Calculated properties

crystal & symmetry & case & functional & remark & result & experiment \\
\hline
Mn3Mg3Se2Te4 & No. 8 & - & GGA-PBEsol & - & hole conductivity effective mass (directional harmonic mean) 0.352 m_0; largest atomic spin magnetic moment 4.283 μB & - \\
In3S4 & No. 215 & - & HSE12s & - & V/N 28.1 Å^3/atom & In3S4 (Fd-3m): volume = 22.02 Å³/atom (diffraction) \\
La2Bi & No. 139 & - & GGA-PBEsol & - & V/N 32.7 Å^3/atom & - \\
Ta4Re & No. 87 & - & PET-OMat-S (machine-learned potential) & - & bulk elastic modulus 215 GPa & - \\
rock-salt ZrC & Fm-3m & - & r²SCAN & - & ρ 6.550 g cm⁻³; mean nearest-neighbour distance 2.356 Å; lattice parameter a 4.713 Å; ⟨d⟩ from the Zr site to its 6 NNs 2.356 Å & density = 6.7 g/cm³ (ceramic, bulk density), a = 4.688 Å \\
WC & P4/nmm & +2.25% biaxial strain in the (100) plane, other dimensions held & r²SCAN & - & mean nearest-neighbour distance 2.192 Å; distance from tungsten to the closest atom in its first coordination shell 2.192 Å; longest W–neighbour distance in the first coordination sphere 2.377 Å & - \\
PbFI & - & nanosheet & r²SCAN & - & E_vac − E_CBM 4.14 eV & - \\
MnNiS2O8 & No. 164 & - & HSE & - & C44 28.64 GPa; largest atomic spin magnetic moment 4.613 μB; isotropic Poisson ratio (VRH) 0.325; longitudinal wave velocity of the polycrystalline aggregate 6.434 km s⁻¹; speed of sound (shear waves, polycrystal) 3.273 km s⁻¹; Debye temperature (elastic) 482.1 K & - \\
15R-zinc sulphide & No. 160 & +4.5% (0001) biaxial strain, out-of-plane dimension fixed & GGA-PBEsol & - & calculated bandgap energy 1.64 eV & unstrained ZnS (β, F-43m): band gap = 3.6 eV (0 K) \\
InBi & P4/nmm & +1.5% biaxial strain in the (100) plane & r²SCAN & - & mean density of states in a window of roughly ±0.2 eV centred on E_F 0.252 states/eV per atom; mean Fermi velocity ⟨v_F⟩ 5.850 10⁵ m/s; E_strained − E_unstrained 1.147 meV atom⁻¹; mean biaxial stress (tension positive) 0.525 GPa & - \\
CoNi2PdGe4 & No. 6 & - & PET-OMat-S (machine-learned potential) & - & modulus of rigidity (Hill average) 51.57 GPa; E_VRH 137.3 GPa; isotropic Poisson ratio (VRH) 0.331; longitudinal wave velocity of the polycrystalline aggregate 4.951 km s⁻¹; speed of sound (shear waves, polycrystal) 2.486 km s⁻¹; Debye temperature (elastic) 342.3 K & - \\
CoIr3 & Pm-3m & -2.4% biaxial strain in the (001) plane & PBEsol+DMFT & - & maximum PM-phase persistent d-shell moment 0.407 μB; max. instantaneous d moment 1.550 μB; quasiparticle mass enhancement factor m*/m_b 1.224 & - \\
ScAl4N5 & No. 71 & - & MGGAC & - & hole conductivity effective mass (directional harmonic mean) 0.518 m_0; median energy of optical transitions 9.719 eV & - \\
VRh & No. 123 & - & PET-OMat-S (machine-learned potential) & - & V/N 13.7 Å^3/atom & volume = 13.58 Å³/atom (diffraction) \\
CsLaS2 & R-3m & - & LDA (VWN) & - & calculated bandgap energy 2.31 eV & - \\
carbon diselenide (CSe2) & No. 136 & - & LDA & doubtful & hole conductivity effective mass (directional harmonic mean) 0.934 m_0 & - \\
BaAg2SbSi & No. 107 & lattice parameters set to BaAg2GeSi values & HSE & - & mean density of states in a window of roughly ±0.2 eV centred on E_F 0.229 states/eV per atom & - \\
Hf3Zr2RuN6 & P3m1 & - & GGA-PBEsol & - & V/N 11.5 Å^3/atom & - \\
Y3Pd2Ga7 & No. 166 & - & GGA-PBEsol & - & V/N 17.9 Å^3/atom & - \\
ZrV3O6 & No. 148 & - & MACE-MPA-0 (machine-learned potential) & - & modulus of rigidity (Hill average) 44.22 GPa; E_VRH 118.4 GPa; C11 172.9 GPa; C12 88.08 GPa; C13 98.11 GPa; C33 193.1 GPa & - \\
AlBPSb & Pm & - & r²SCAN & - & V/N 19.3 Å^3/atom & - \\
Sr2CaB6O12 & No. 148 & lattice parameters set to Ba2CaB6O12 values & HSE & - & energy at which optical absorption first reaches 10 per micrometre 8.485 eV; reflectance at 589 nm 4.924 %; index of refraction n for 589 nm light 1.570; absorption index k at 589 nm 0.000; index of refraction n for 193 nm light 1.728; absorption index k at 193 nm 0.000 & - \\
Mg2ZrPbO6 & No. 146 & +2% equibiaxial strain in (0001) & SCAN & - & electron effective mass m* 0.56 m_0 & - \\
LaHBrI & No. 156 & lattice parameters set to LuHBrI values & rev-vdW-DF2 & - & calculated minimum direct energy gap 2.316 eV & - \\
Ga4Al3N2As5 & No. 160 & - & GFN1-xTB (tight binding) & - & V/N 19.9 Å^3/atom & - \\
CrPd3As2 & Ibam & - & r²SCAN & - & E_form -0.28 eV atom⁻¹ & - \\
CaCoNi3O8 & No. 166 & - & CHGNet 0.3.0 (machine-learned potential) & - & bulk elastic modulus 68 GPa & - \\
Sc4P3S & No. 65 & -1.6% equibiaxial strain in (100) & r2SCAN+D3(BJ)-ATM & - & V/N 17.9 Å^3/atom & - \\
CoNiCl6 & No. 166 & - & BEEF-vdW & - & spin polarisation near the Fermi level 52.00 %; largest atomic spin magnetic moment 0.832 μB & - \\
CuAl8 & No. 139 & +1% equibiaxial strain in (001) & HSEsol & - & V/N 15.7 Å^3/atom & - \\
V6NiSn & No. 200 & - & SevenNet-l3i5 (machine-learned potential) & - & V/N 14.0 Å^3/atom & - \\
Ti2HfC & No. 194 & - & GGA-PBEsol & - & mean density of states in a window of roughly ±0.2 eV centred on E_F 0.632 states/eV per atom; modulus of rigidity (Hill average) 68.32 GPa; E_VRH 176.1 GPa; C11 274.3 GPa; C12 112.4 GPa; C13 67.03 GPa & - \\